{"formula": "Li₂GeSe₃", "sg": "Cmc2₁", "xc": "QSGW with the vertex", "quasiparticle band gap from QSGW including vertex corrections [eV]": 3.43, "vertex-corrected QSGW direct band gap [eV]": 3.70}
{"formula": "Pd₈Au₇In₃", "sg": "Amm2", "xc": "HSE06", "computed bandgap [eV]": 0.0}
{"formula": "ordered LiAgZnGe₀.₅Si₀.₅O₄", "sg": "P-4", "xc": "HSE06", "computed Eg (with SOC) [eV]": 2.56, "mass per unit volume [g/cm³]": 5.11, "E_compound − E_competing phases [meV per atom]": 34}
{"formula": "Cu₂HfI₆(0001)", "sg": "P-3", "xc": "r2SCAN+rVV10", "IP [eV]": 5.6}
{"formula": "Pt5Hg3", "sg": "P4/mmm", "xc": "r2SCAN", "enthalpy of formation [eV/atom]": 0.0}
{"formula": "CuV2O6", "sg": "Pbcn", "measured": "CuV2O6 (triclinic, P-1): ordered moment 0.7 μB (for Cu, 0 K, powder neutron diffraction with NMR extrapolation)", "xc": "r2SCAN+U+rVV10", "remark": "the magnetic order is undecided", "max. atomic moment [μB]": 0.73, "saturation magnetisation μ_0M_s [T]": 0.00, "FM stabilisation energy against the most favourable competing order [meV per magnetic atom]": 0.0}
{"formula": "LaCu₃O₄(110)", "sg": "Pm-3n", "xc": "r2SCAN", "work function φ [eV]": 5.2}
{"formula": "Tl2WO4", "sg": "C2", "xc": "r2SCAN+rVV10", "computed bandgap [eV]": 3.5}
{"formula": "HfTe₄", "sg": "P2₁/m", "xc": "r2SCAN+rVV10", "shear modulus of elasticity [GPa]": 18, "elastic modulus (E) [GPa]": 42}
{"formula": "YbCu₇Mn₄AlGe₃Se₁₆", "sg": "P1", "xc": "HSE06", "enthalpy of formation [eV/atom]": -0.7}
{"formula": "LaCo₈NiSi₄", "sg": "I4/mcm", "xc": "r2SCAN", "mass per unit volume [g/cm³]": 7.49, "E_compound − E_competing phases [meV per atom]": 7, "crystal binding energy relative to isolated atoms [eV/atom]": 5.05, "DOS(EF) [per eV per atom]": 0.45}
{"formula": "AgFeS₂ (silver iron sulfide)", "sg": "Pna2₁", "xc": "r2SCAN", "max. atomic moment [μB]": 3.39, "saturation magnetisation μ_0M_s [T]": 0.00, "FM stabilisation energy against the most favourable competing order [meV per magnetic atom]": -505}
{"formula": "MoPt2-type VPt₂", "sg": "Immm", "measured": "volume 14.39 Å³/atom (diffraction)", "xc": "r2SCAN", "atomic volume [A^3/atom]": 15}
{"formula": "Li4Cu2AsP", "sg": "Pmn21", "case": "neutral Cu vacancy", "xc": "r2SCAN", "net moment change per monovacancy (ΔM_vac) [μB]": 1}
{"formula": "PmCrO3", "sg": "Pnma", "xc": "r2SCAN", "atomic volume [A^3/atom]": 11}
{"formula": "RuTaO₄", "sg": "C2/m", "case": "spin polarization neglected", "xc": "r2SCAN", "atomic volume [A^3/atom]": 11}
{"formula": "LiAlSi₂O₆", "sg": "C2/c", "xc": "HSE06", "computed bandgap [eV]": 7.5}
{"formula": "Mn₃Co₂As₅", "sg": "P6₃/mmc", "xc": "r2SCAN", "mass per unit volume [g/cm³]": 6.85, "E_compound − E_competing phases [meV per atom]": 5, "crystal binding energy relative to isolated atoms [eV/atom]": 3.71, "DOS(EF) [per eV per atom]": 0.28}
{"formula": "La3ScZrN5", "sg": "P2/m", "xc": "r2SCAN", "enthalpy of formation [eV/atom]": -1.7}
{"formula": "Y2NiRhBi2", "sg": "P-4m2", "case": "(001) surface, no spin", "xc": "r2SCAN", "surface energy [J m-2]": 1.1}
{"formula": "Nb2WRe5N12", "sg": "Amm2", "xc": "r2SCAN", "E_compound − E_competing phases [meV per atom]": 19, "DOS(EF) [per eV per atom]": 0.34}
{"formula": "BeCoRhO₄", "sg": "Pnma", "xc": "HSE06", "magnetic moment [μ_B/atom]": 0.0}
{"formula": "InAl3P4", "sg": "P-43m", "xc": "G0W0 from r2SCAN (with r2SCAN's spin-orbit coupling added)", "computed min. direct gap (G0W0, incl. SOC) [eV]": 2.64, "computed ΔEg (direct minus fundamental, SOC-corrected G0W0) [eV]": 0.00}
{"formula": "V₂GeAs₃", "sg": "Cm", "xc": "r2SCAN", "compression modulus [GPa]": 106}
{"formula": "hexagonal perovskite Ba₅Ta₄O₁₅", "measured": "band gap 4.06 eV (undoped)", "xc": "DD-r2SCANH with spin-orbit coupling", "computed bandgap [eV]": 5.3}
{"formula": "Ca₂LaSbO₆", "sg": "P2₁/c", "xc": "r2SCANh", "enthalpy of formation [eV/atom]": -2.9}
{"formula": "CuAl₃PN₅(103)", "sg": "P-42₁m", "xc": "r2SCAN+rVV10", "surface energy [J m-2]": 2.6}
{"formula": "Fe₅GeB₂", "sg": "I4/mcm", "case": "double counting: fixed, kelvin: 600", "xc": "PBEsol+DMFT at 600 K with a fixed double counting", "magnetic-ion share of the DMFT DOS at the gap edge where that share is smaller (0 if gapless or if a wide band sets the gap) [%]": 0.00}
{"formula": "NaCa₆MnW₈O₃₂", "sg": "P1", "xc": "r2SCAN+U+rVV10", "remark": "the magnetic order is undecided", "max. atomic moment [μB]": 3.43, "saturation magnetisation μ_0M_s [T]": 0.08, "FM stabilisation energy against the most favourable competing order [meV per magnetic atom]": 0.0}
{"formula": "CsSc₈Te₁₀", "sg": "Pmm2", "case": "spin polarization neglected", "xc": "r2SCAN", "enthalpy of formation [eV/atom]": -1.4}
{"formula": "Sr₁₀O₄(AsO₃)₃(AsO₄)", "sg": "P1", "case": "(100) surface plane", "xc": "r2SCAN", "surface energy [J m-2]": 0.6}
{"formula": "Zr₄Mn₃Fe₃Co₂", "sg": "R-3m", "xc": "r2SCAN", "magnetic moment [μ_B/atom]": 1.2}